SevenNet-l3i5 (machine-learned potential) run on Mg3ZnSe4 (space group P4/mmm, no. 123) finished: lowest zone-centre optic mode frequency (negative when imaginary) = -72.28 cm-1
DFT (r2SCAN) run on SrCa3O4 (space group P-43m, no. 215) finished: maximum phonon frequency at Γ (simulation cell) = 450.1 cm-1, alloy formation enthalpy from the F-43m parent compounds CaO and SrO = 11.00 meV atom⁻¹
DFT (PBEsol) run on BaAlGa2Si (space group I4mm, no. 107) finished: incompressibility = 60 GPa
PET-OMAD-S (machine-learned potential) run on In4GaAs4Sb (space group I-4m2), -0.75% biaxial strain in the (001) plane finished: cell volume per atom = 28.1 Å3/atom
hybrid DFT (HSE06) run on MoMn2Al (space group Fm-3m, no. 225) (remark: doubtful) finished: theoretical band gap = 0.00 eV
SevenNet-l3i5 (machine-learned potential) run on L10 CoPt, uniaxial strain ε = -2% along [001] finished: energy difference ΔE with respect to the unstrained lattice = 2.759 meV atom⁻¹, uniaxial stress (+ tensile, − compressive) = -3.175 GPa
EAM (force field) run on Co4CuAgAl2 (space group Cmmm), +1.5% biaxial strain in the (001) plane finished: lowest zone-centre optic mode frequency (negative when imaginary) = 65.36 cm-1
r2SCAN+D3(BJ) run on 2H-WS2 (space group P6_3/mmc, no. 194), uniaxial strain ε = +3% along [11-20] finished: energy difference ΔE with respect to the unstrained lattice = 11.12 meV atom⁻¹, uniaxial stress (+ tensile, − compressive) = 6.487 GPa
PET-OMAD-S (machine-learned potential) run on Sn7Se2Te5 (space group C2/m, no. 12) finished: cell volume per atom = 29.6 Å3/atom
PBEsol+D3(BJ) run on Be2AuGaSe4 (space group I-42m) finished: lowest zone-centre optic mode frequency (negative when imaginary) = 41.92 cm-1
DFT (PBEsol) run on TiCo3Zn2 (space group P4/mmm, no. 123) finished: E_form = -0.22 eV per atom
DFT (PBEsol) run on MnIrRhSn (space group Pmmm, no. 47), cell parameters taken from MnCoIrSn finished: theoretical band gap = 0.00 eV
r2SCAN+rVV10 run on Ni4Al3Ge (space group Im-3m, no. 229) finished: theoretical band gap = 0.00 eV
PET-OMat-S (machine-learned potential) run on Hg4As5P3 (space group P1, no. 1) finished: incompressibility = 43 GPa
PET-OMat-S (machine-learned potential) run on Rb2MoCl4Br2 (space group I4/mmm, no. 139), cell parameters taken from Cs2MoCl4Br2 (remark: without LO-TO splitting) finished: highest optical phonon frequency at Γ = 295 cm-1
DFT (PBEsol) run on Ba4ClF7 (space group Pm, no. 6) finished: average electron effective mass = 0.49 m0
DFT (PBEsol) run on RhCu2Al3 (space group P4/mmm, no. 123) finished: cell volume per atom = 13.0 Å3/atom
DFT (r2SCAN) run on Sn2Pb5Si (space group P3m1, no. 156) finished: theoretical density = 7.284 g/cm^3, nearest-neighbor distance averaged over all atoms = 2.841 Å, cell length a = 4.676 Å, lattice parameter c = 15.67 Å, average Pb-site bond length (4 nearest neighbors) = 2.932 Å
DFT (r2SCAN) run on chalcopyrite AgAlS2, ε = +2% along [001], all other strain components zero finished: nearest-neighbor distance averaged over all atoms = 2.349 Å, shortest center-to-vertex distance in the S coordination polyhedron = 2.271 Å, d_max from S to its first coordination shell = 2.583 Å
DFT (PBEsol) run on TiWPtCu (space group Pmmm) finished: electronic DOS in a window of about ±0.2 eV centered on the Fermi energy = 0.755 states/eV per atom, mean Fermi speed = 4.138 10⁵ m/s, shear modulus (VRH average) = 84.04 GPa, E_VRH = 224.7 GPa, intraband plasma frequency ω_p (isotropic average) = 5.838 eV, direction-averaged ρλ = 7.799 10⁻¹⁶ Ω m²
rSCAN run on Ni8Al3C (space group P422, no. 89) (remark: doubtful: it includes the strain energy of another functional's geometry) finished: E_form = -0.03 eV per atom
DFT (PBEsol) run on CsBaBr3 (space group I4/mcm, no. 140) finished: average electron effective mass = 0.38 m0
DFT (PBEsol) run on V3Zn4 (space group P6/mmm, no. 191) (remark: without LO-TO splitting) finished: highest optical phonon frequency at Γ = 279 cm-1
AM05+SOC run on HfSe (space group P6_3/mmc, no. 194), cell parameters taken from TiSe finished: theoretical band gap = 0.00 eV
hybrid DFT (HSE06) run on KLi2PS4 (space group I-42m) finished: theoretical band gap = 3.59 eV
DFT (PBEsol) run on ZnTl2SnSb4 (space group I-42m) finished: theoretical band gap = 0.00 eV
DFT (PBEsol) run on Ta3Nb5Au2 (space group Amm2, no. 38) finished: lowest zone-centre optic mode frequency (negative when imaginary) = 37.86 cm-1
DFT (r2SCAN) run on CaMn2P2 (space group P-3m1), -0.75% uniaxial strain along [0001] finished: cell length a = 3.890 Å, lattice parameter c = 6.757 Å, theoretical density = 3.974 g/cm^3, nearest-neighbor distance averaged over all atoms = 2.445 Å, shortest center-to-vertex distance in the Mn coordination polyhedron = 2.328 Å, d_max from Mn to its first coordination shell = 2.356 Å [expt.: unstrained CaMn2P2 (P-3m1): a = 4.096, c = 6.848 Å (X-ray diffraction)]
DFT (r2SCAN) run on BaMgZn (space group P4/nmm, no. 129) finished: cell volume per atom = 31.7 Å3/atom
GAM run on Pd5SnSe2 (space group I4/mmm, no. 139) finished: electronic DOS in a window of about ±0.2 eV centered on the Fermi energy = 0.443 states/eV per atom
DFT (LDA) run on BaPtWO6 (space group P312, no. 149) finished: cell volume per atom = 14.7 Å3/atom
DFT (PBEsol) run on LiSnGaF6 (space group P312, no. 149) (remark: without LO-TO splitting) finished: highest optical phonon frequency at Γ = 512 cm-1